DFT results

Formula & Symmetry & Case & Theory & Remark & Resistivity ρ at 300 K [micro-ohm cm] & measured \\
\hline
Sr2CuGa3 & P-6m2 & - & r2SCAN & - & 36.7 & - \\
Hf3N2 & R-3m & on the lattice of Ti3N2 & r2SCAN & - & 35.9 & - \\
Mg2ScPd & F-43m & - & PBEsol & - & 26.8 & - \\
HfV5 & P-3m1 & on the lattice of NbV5 & PBEsol & doubtful & 82.9 & - \\
HfZr2B6 & P6/mmm & - & PBEsol & - & 4.9 & - \\
VNiSi & Imma & on the lattice of NbNiSi & r2SCAN & - & 63.4 & - \\
LaCu2GaGe & I4mm & - & PBEsol & - & 14.2 & - \\
IrNiGe & P4/nmm & - & r2SCAN & - & 68.4 & - \\
body-centered tetragonal indium & - & -1.5% biaxial strain in the (100) plane & r2SCAN & - & 9.5 & unstrained In (I4/mmm): resistivity = 8.8 μΩ cm (293 K) \\
LaAu2AgGa2 & P-3m1 & - & r2SCAN & - & 36.6 & - \\
CuAl2Se4 & I-42m & - & PBEsol & - & 46.3 & - \\
SrMg2InSn & I4mm & - & r2SCAN & - & 14.7 & - \\
Y2PtTe & R3m & - & r2SCAN & doubtful & 76.0 & - \\
rutile ruthenium dioxide & - & +5.4% shear strain between [110] and [001] & r2SCAN & - & 35.0 & unstrained RuO2 (P42/mnm): resistivity = 50 μΩ cm \\
Nb3C2 & R3m & - & PBEsol & - & 32.9 & - \\
CaScRh2 & P4/mmm & - & PBEsol & - & 3.7 & - \\
beta-tin & - & +2.4% biaxial strain in the (100) plane & r2SCAN & - & 14.8 & unstrained Sn (I41/amd): resistivity = 11.4 μΩ cm (average value) \\
Ti6Al2As & P-62m & - & PBEsol & - & 40.0 & - \\
SrAg2Al & R3m & on the lattice of SrAg2Zn & r2SCAN & - & 17.6 & - \\
AuInSb & P3m1 & - & PBEsol & - & 21.8 & - \\
La2CuNi2 & Immm & - & r2SCAN & - & 76.2 & - \\
delafossite PdCoO2 & R-3m & +2.4% shear strain between [11-20] and [0001] & r2SCAN & - & 4.9 & unstrained PdCoO2 (R-3m): resistivity = 3.65 μΩ cm (in the basal plane, 300 K, four top contacts) \\
VTa3 & P4/mmm & on the lattice of VW3 & r2SCAN & - & 13.8 & - \\
K2TiTaO6 & Fm-3m & - & PBEsol & - & 44.7 & - \\
Ti2TaSn & Cmcm & - & r2SCAN & - & 59.5 & - \\
Ti3ZnN2 & P63/mmc & - & PBEsol & - & 42.0 & - \\
ZrMoSi & Fmmm & - & r2SCAN & - & 53.9 & - \\
ZrAl2Si & Cmcm & - & PBEsol & - & 29.1 & - \\
SrCa4Mg & P4/mmm & - & PBEsol & - & 22.7 & - \\
Pt7Au & Fm-3m & - & r2SCAN & - & 12.4 & - \\
TaNb3C2N2 & P3m1 & - & PBEsol & - & 25.1 & - \\
PtRu3 & Pm-3m & on the lattice of PtCu3 & PBEsol & - & 4.6 & - \\